As measured, In2ZnSe4 (defect chalcopyrite, I-4) has a band gap of 1.82 eV (298 K). With HSE06, we obtain for In2ZnSe4 in I41/amd, #141 a calculated widest gap near the Fermi level of 1.123 eV and a calculated gap between filled and empty levels of 1.123 eV.

With HSE06, we obtain for Mn_Sc in AlIn2ScO6 in C2/m, #12 (1 of 4 replaced) a calculated widest gap near the Fermi level of 2.774 eV, a calculated gap between filled and empty levels of 2.774 eV, a net spin moment of the cell of 4 μB and a largest spin moment on one atom of 3.519 μB.

In the lab, ZnTe (P63mc) shows a band gap of 2.3 eV (nanostructure, micro-photoluminescence of single nanowires at room temperature). With HSE06, we obtain for wurtzite ZnTe in P63mc, #186 a calculated widest gap near the Fermi level of 2.265 eV and a calculated gap between filled and empty levels of 2.265 eV.

Calculations on As_N in TiYNO2 in I212121, #24 (1 of 8 replaced) with evGW@r2SCAN yield a calculated widest gap near the Fermi level of 2.320 eV and a calculated gap between filled and empty levels of 2.320 eV.

Calculations on a neutral Se vacancy in CdZn2SSe2 in I-4m2 (30-atom cell) with PBEsol yield a calculated widest gap near the Fermi level of 1.564 eV and a calculated gap between filled and empty levels of 1.564 eV.

With HSE06, we obtain for SrGaAlS4 in P4/nbm a calculated widest gap near the Fermi level of 3.757 eV and a calculated gap between filled and empty levels of 3.757 eV.

With r2SCAN+rVV10, we obtain for AlMnTlF6 in P312, #149 a calculated widest gap near the Fermi level of 3.514 eV and a calculated gap between filled and empty levels of 3.514 eV.

Experiment gives SbAsS3 (amorphous) an optical gap of 1.93 eV (film, 298 K, indirect allowed Tauc fit, as-prepared, optical transmission). With TASK, we obtain for Br_S (2-fold site) in SbAsS3 in Pnma, #62 (1 of 24 replaced) a calculated widest gap near the Fermi level of 1.263 eV and a calculated gap between filled and empty levels of 0.000 eV.

With MS1, we obtain for Va_Fe (q = 0) in TaFeRa2O6 in Fm-3m, #225 (40-atom host supercell) (remark: not the ground state; doubtful: the moment doesn't fit the electron count, so bands are partly filled on this k-mesh) a calculated widest gap near the Fermi level of 0.626 eV and a calculated gap between filled and empty levels of 0.000 eV.

With HSE06, we obtain for C_N (next to 3 Ga and 3 Sc) in Ga2InSc3N6 in Pm, #6 (1 of 12 replaced) a calculated widest gap near the Fermi level of 1.393 eV and a calculated gap between filled and empty levels of 0.000 eV.

With HSE06, we obtain for Ge substituting for P in SrBPO5 in P31 (1 in 9) a calculated widest gap near the Fermi level of 6.375 eV, a net spin moment of the cell of 1 μB and a largest spin moment on one atom of 0.278 μB.

With HSE06, we obtain for Va_Al (q = 0) (site 2 of 2) in Al3In2Sb5 in I-4m2, #119 (30-atom host supercell) a calculated widest gap near the Fermi level of 1.010 eV and a calculated gap between filled and empty levels of 0.000 eV.